Compound & Symmetry & System & Functional & Remark & Calculated VBM–CBM gap [eV] & observed \\
\hline
ScTiSi & P4/nmm & - & revTPSS & - & 0.00 & - \\
LaY$_4$Au$_5$(110) surface & P4/mmm & 5.0 Å thick film & HISS & - & 0.00 & - \\
AgAuPdSn(11-20) surface & P3m1 & 7.7 Å thick film & r²SCAN+D3(BJ)+SOC & - & 0.00 & - \\
In3GaAl4Sb8 & Pm & - & LDA & - & 0.15 & - \\
W$_2$MoS$_6$ & Cm & - & HSE06@PBE & - & 1.46 & - \\
Tl$_4$InBr$_5$(100) surface & I4/m & 5.2 Å thick film & HSE12s+SOC & - & 3.01 & - \\
HfZrN & P3m1 & - & sX-LDA & - & 0.00 & - \\
Cu3Zn & P63/mmc & (0001) surface, 8.4 Å film & BEEF-vdW & - & 0.00 & - \\
BaAu3Ge & P4/nmm & - & AM05 & - & 0.00 & - \\
CaHgO$_2$(11-20) surface & P6$_3$/mmc & 8.9 Å thick film & HISS & - & 4.28 & - \\
BeHg$_3$TeS$_3$ & R3m & - & HSE06 & - & 1.28 & - \\
thallium nickelate(001) surface & Pnma & 7.8 Å thick film & PBEsol & - & 0.00 & - \\
CsScCdBr6 & P312 & (11-20) surface, 3.5 Å film & HISS & - & 5.15 & - \\
Al$_3$InGa$_4$P$_6$Sb$_2$ & Pm & - & r2SCAN & - & 0.23 & - \\
Au$_4$InGa$_2$(10-11) surface & R-3m & 10.9 Å thick film & r²SCAN+SOC & - & 0.00 & - \\
Nb$_3$TaVN$_5$ & Cm & - & AM05 & - & 0.00 & - \\
Sn$_2$S$_3$Te & Pmc2$_1$ & - & HSE06+D3(BJ) & doubtful & 0.30 & - \\
GaAl$_2$N$_3$ & Cc & - & PBEsol & - & 3.21 & GaAl2N3 (alloy, P63mc): band gap = 4.87 eV (film, optical transmittance and reflectance) \\
Ag$_2$AlInSe$_4$ & C2 & - & r²SCANh & - & 1.65 & - \\
Zr$_5$RuFe$_4$ & P4/mmm & - & HSE06 & - & 0.00 & - \\
RbNaCuSb & P2$_1$/m & - & HSE06 & - & 0.85 & - \\
AlSiP$_3$(001) surface & Pnma & 12.1 Å thick film & HSE03 & - & 0.83 & - \\
MgYSc(001) surface & P4/nmm & 13.8 Å thick film & r2SCAN & - & 0.00 & - \\
NbTi$_2$SiC$_4$ & Pm & - & PBEsol & - & 0.00 & - \\
BaSr2In3Sn3H3 & R3 & - & r2SCAN & - & 0.71 & - \\
Zr$_2$NbCN$_2$ & P-3m1 & - & HSE06 & - & 0.00 & - \\
Cu$_3$Sn(0001) surface & P6$_3$/mmc & 8.5 Å thick film & LDA & - & 0.00 & bulk Cu3Sn (Cmcm): band gap = 0 eV (metallic, no gap) \\
HfTiTe$_4$ & P2/m & 2D form, 2-layer stack & r²SCAN+D3(BJ) & - & 0.00 & - \\
AgCu$_4$Al$_2$ & - & (100) thin film, thickness t ≈ 8 Å (ordered-cell indices), Ir substitution at the outermost Ag sites & HISS & - & 0.00 & - \\
VCr & Imma & (110) surface, 5.8 Å film & PBEsol & - & 0.00 & - \\
Ti$_4$C$_2$PSe & P-6m2 & - & LDA & - & 0.00 & - \\
In$_3$PAs$_2$(100) surface & Imm2 & 8.5 Å thick film & PBEsol & - & 0.98 & bulk In3PAs2 (alloy, F-43m): band gap = 0.7 eV (0 K, transmission edge and photoluminescence) \\